First-principles data

compound	symmetry	system	method	remark	result	measured
NbAgO₃	R-3, no. 148	-	HSE06@PBE	-	calculated Eg^dir 4.164 eV	NbAgO3 (Pbcm): band gap = 2.8 eV (polycrystal, UV-vis absorption)
WSnO₅	Pm, no. 6	ε_biax = +0.75% in the (010) plane	PBE	-	E(ε) − E(0) 1.157 meV/atom; mean in-plane stress σ∥ (positive = tensile) 2.059 GPa	-
NiLiO₂	P4/mmm, no. 123	-	vdW-DF	-	electronic density of states near the Fermi level (within about 0.2 eV) 0.766 states/eV per atom; ⟨vF⟩ 3.278 10⁵ m/s; G_Hill 85.20 GPa; isotropic Young's modulus in the Voigt–Reuss–Hill (VRH) scheme 214.8 GPa; elastic tensor component C11 216.0 GPa; elastic tensor component C12 112.3 GPa	-
TiNb₂HfC₄	C2/m, no. 12	ε_biax = -1.5% in the (100) plane, all other strains zero	LDA	-	electronic density of states near the Fermi level (within about 0.2 eV) 0.308 states/eV per atom; E(ε) − E(0) 11.48 meV/atom; mean in-plane stress σ∥ (positive = tensile) -11.68 GPa	-
Zn₃HgS₂Se₂	Amm2, no. 38	ε_biax = -1% in the (010) plane	MACE-MPA-0+D3(BJ) (machine-learned potential)	-	volume 22.4 Å³/atom	-
WTiZrSi₆	P2, no. 3	-	LAK	doubtful: it includes the strain energy of another functional's geometry	formation energy per atom -0.31 eV/atom	-
Sn₃Ag₁₂Sb	Pmm2, no. 25	-	PET-OMat-S (machine-learned potential)	-	wavenumber of the lowest-lying optical phonon at the Brillouin zone centre (negative if imaginary) 23.61 cm-1	-
Si3GePb2	F222	-	r²SCAN	-	volume 22.0 Å³/atom	-
MoSeTe	R3m, no. 160	ε_biax = -1% in the (0001) plane	HSE06@PBE	-	calculated bandgap energy 0.97 eV	-
GaInPAs	R3m, no. 160	ε_biax = +1% in the (0001) plane, all other strains zero	PET-OMat-S (machine-learned potential)	-	wavenumber of the lowest-lying optical phonon at the Brillouin zone centre (negative if imaginary) 54.19 cm-1	-
Nb₂TaZr₂N₅	Imm2, no. 44	under uniaxial strain of +1% in the [100] direction	r²SCAN	-	unit-cell parameter a 3.193 Å; lattice parameter b 4.453 Å; c-axis length 15.86 Å; density 9.116 g cm⁻³; mean nearest-neighbor separation 2.217 Å; min. N–1NN distance 2.180 Å	-
ZnS	P3m1, no. 156	under uniaxial strain of -1.2% in the [0001] direction	PBEsol	-	volume 19.1 Å³/atom	unstrained ZnS (16-layer polytype, P63mc): volume = 19.78 Å³/atom (diffraction)
wurtzite SiGe	P63mc	+2.4% uniaxial strain along [11-20], other dimensions held	PBEsol	-	mean nearest-neighbor separation 2.412 Å; min. Si–1NN distance 2.412 Å; longest Si bond length in the first coordination shell 2.429 Å	-
Ti₂HfBa₃O₉	P4mm, no. 99	under uniaxial strain of -1% in the [001] direction	MACE-MPA-0 (machine-learned potential)	doubtful	volume 13.7 Å³/atom	-
Hf₂Ti₃C₂N₃	Cm, no. 8	-	PBEsol	-	volume 10.5 Å³/atom	-
full-Heusler Ga₂RhLi	-	-	r²SCAN	-	elastic tensor component C44 88.93 GPa; ν_VRH 0.349	-
In3GaO6	R3	-	HSE06@PBE	-	calculated Eg^dir 2.713 eV	-
Fe2Co3Au3	P4mm	-	EAM (force field)	doubtful: it relaxed to a cell whose proportions differ from the given one's by over 8%	elastic tensor component C44 83.97 GPa; ν_VRH 0.384; longitudinal acoustic velocity (polycrystalline average) 4.099 km s⁻¹; transverse elastic wave velocity in the polycrystal 1.780 km s⁻¹; Debye temperature from elastic constants 252.5 K	-
ordered Ga₀.₈₇₅Al₀.₁₂₅As	Cm, no. 8	ε_biax = -2% in the (100) plane	PBE	-	volume 23.2 Å³/atom	-
Ca2AsBr	P-6m2	-	optB88-vdW	-	calculated bandgap energy 1.02 eV	-
3C-SiC	F-43m, no. 216	-	HSE06	-	calculated Eg^dir 5.756 eV	smallest direct gap = 6.0 eV (3C, 298 K)
InTe	-	ultrathin sheet	SevenNet-l3i5 (machine-learned potential)	without LO-TO splitting	highest Γ-point phonon frequency 186 cm-1	-
Hg3Bi2	Pn-3m	-	PBE	-	formation energy per atom 0.21 eV/atom	-
MoRuN₂	R-3m, no. 166	under an applied pressure of 8 GPa	PBE+SOC	-	electronic density of states near the Fermi level (within about 0.2 eV) 0.695 states/eV per atom; ⟨vF⟩ 4.508 10⁵ m/s	-
MoSeS	P-3m1, no. 164	ε_biax = -0.8% in the (0001) plane	r2SCAN+D3(BJ)	-	volume 18.9 Å³/atom	-
K3Cl2Br	P-3m1	+1% biaxial strain in the (0001) plane	PBE	-	volume 29.6 Å³/atom	-
AlNb₂C MAX phase	P6₃/mmc, no. 194	ε_biax = +0.75% in the (0001) plane	PBE	-	perpendicular strain ε⊥ along the (0001) normal -0.590 %	-
SnTiBa₂O₆	P4/mmm, no. 123	under uniaxial strain of +2.4% in the [001] direction	PBE	-	conduction-band effective mass 0.38 m₀	-
Zr5C2O3	R-3m	-	LDA	-	electronic density of states near the Fermi level (within about 0.2 eV) 0.391 states/eV per atom	-
Pt2InAs	Pmn21	-	PBEsol	-	formation energy per atom -0.39 eV/atom	-
LuAg	Pm-3m	-	PBE+D3(BJ)	-	volume 21.7 Å³/atom	-
AlIn₂N₃	Cmc2₁, no. 36	ε_biax = +2.25% in the (100) plane	SevenNet-0 (machine-learned potential)	-	E(ε) − E(0) 12.43 meV/atom; mean in-plane stress σ∥ (positive = tensile) 6.167 GPa	-